Simulation summary

* InAlTe2 (I4/mcm): r2SCAN volume 32 Å3/atom
* monoclinic SnPtO$_{4}$ (P2/m): r2SCAN (remark: doubtful) volume 11 Å3/atom
* 4H-ZnS, +1% uniaxial strain along [11-20]: r2SCAN volume 20 Å3/atom; vs lab value: unstrained ZnS (4-layer polytype, P63mc): volume 19.81 Å³/atom (diffraction)
* tetragonal AgAl$_{3}$ (P4/nmm): EAM (force field) volume 17 Å3/atom
* La2Co2O3S2 (I4/mmm): mBEEF (remark: not the ground state) volume 16 Å3/atom
* CuAl (P42/mmc): TPSS volume 13 Å3/atom; vs lab value: CuAl (C2/m): volume 14.03 Å³/atom (diffraction)
* VPd (P4/nmm): r2SCAN+rVV10 volume 14 Å3/atom
* trigonal ordered SnSe$_{1.5}$Te$_{0.5}$ (P3m1): vdW-DF-cx volume 27 Å3/atom
* AgCu2AlO4 (I-42m): r2SCAN volume 11 Å3/atom
* monoclinic Ti$_{2}$NbC (C2/m): PBEsol volume 14 Å3/atom
* Pd8Ag (I4/mmm): HSE06 volume 15 Å3/atom
* monoclinic LuTaO$_{4}$ (C2/m): r2SCAN+D3(BJ)-ATM volume 15 Å3/atom; vs lab value: LuTaO4 (P2/c): volume 11.92 Å³/atom (diffraction)
* rhombohedral ordered Mg$_{0.5}$Zn$_{0.5}$O (R3m), +1% biaxial strain in the (0001) plane: PBEsol volume 12 Å3/atom
* YScAg4 (C2/m), +1.5% biaxial strain in the (010) plane: PBEsol volume 19 Å3/atom
* trigonal BaAl$_{2}$H$_{2}$ (P$\bar{3}$m1): mBEEF volume 19 Å3/atom
* InSb-IV (Cmcm), +1.2% uniaxial strain along [001]: MACE-MPA-0 (machine-learned potential) (remark: doubtful: it relaxed to a cell whose proportions differ from the given one's by over 8%) volume 30 Å3/atom; vs lab value: unstrained InSb (F-43m): volume 33.98 Å³/atom (diffraction)
* tetragonal Ni$_{6}$SiGa (P4/mmm): optB86b-vdW volume 11 Å3/atom
* AsPO2F6 (P-1): SevenNet-l3i5+D3(BJ) (machine-learned potential) volume 14 Å3/atom
* monoclinic BiTeI (C2/m): HSE06+D3(BJ) volume 34 Å3/atom
* tetragonal BaRh$_{2}$GeAs (I4mm), +1.5% biaxial strain in the (001) plane: r2SCAN+SOC volume 22 Å3/atom
* tetragonal Pd$_{5}$Au (P4/mmm): r2SCAN+rVV10 volume 15 Å3/atom
* Mg2Cd2Se3S (P1): PET-MAD-S 1.6 (machine-learned potential) volume 26 Å3/atom
* orthorhombic Ta$_{3}$W$_{2}$Ti (Cmm2): HSE06 volume 17 Å3/atom
* orthorhombic TaSi (Pnma), -0.5% uniaxial strain along [001]: PBEsol volume 15 Å3/atom